Simulation summary

wurtzite SiGe [P63mc], (0001) plane strained biaxially by +3.6% by GFN1-xTB (tight binding) -> atomic volume 24 Å³/atom
rock-salt AgBr by r²SCAN+D3(BJ) -> atomic volume 24 Å³/atom; vs lab value: volume 24.07 Å³/atom (diffraction)